Computed values

ScIn2AlO6 (R3), at 300 K / r2SCAN / cubic forces at classical thermal displacements percent of harmonic: 14 / four phonon percent of heat carrying phonons scattering: 3 / tunnelling percent of conductivity: 3
FeBiLaCaO$_{6}$ (Pc, no. 7) / r²SCAN+U (remark: may be too low, without LO-TO splitting) / highest phonon frequency: 581 cm-1
rock-salt AgCl (Fm-3m, no. 225) / r2SCAN / static dielectric constant: 11.0 [measured: static permittivity 11.2 (293 K, at 10 kHz)]
Ti$_{2}$Tb$_{2}$O$_{5}$S$_{2}$ (I4/mmm, no. 139) / r2SCAN / strongest infrared line: 224 cm-1 / strongest infrared line's intensity: 5212 km/mol / total infrared intensity: 20024 km/mol / highest polar longitudinal frequency: 1027 cm-1
Zr$_{3}$O (R-3c, no. 167) / r2SCAN / zero point swelling: 0.42 % of volume / volume at 300 K: 18.13 Å³/atom / density at 300 K: 6.63 g/cm³ / static bulk modulus: 139 GPa / bulk modulus at 0 K: 137 GPa / bulk modulus at 300 K: 136 GPa [measured: volume 17.83 Å³/atom (diffraction)]
PbAl$_{5}$Ba$_{5}$ (P-6m2, no. 187) / r2SCAN / rms displacement along one axis at 298 K (Ba): 0.130 Å / rms displacement along one axis at 298 K (Al): 0.114 Å / rms displacement along one axis at 298 K (Pb): 0.140 Å
CaLaCuSi3 (Fmmm) / r2SCAN / phonon energy below which half of the resistivity at 77 K lies: 18 meV
O3-CrNaO$_{2}$, T = 600 K / r²SCAN+U / median speed (heat carriers along the worst direction): 2.9 km/s / median lifetime (heat carriers along the worst direction): 4.5 ps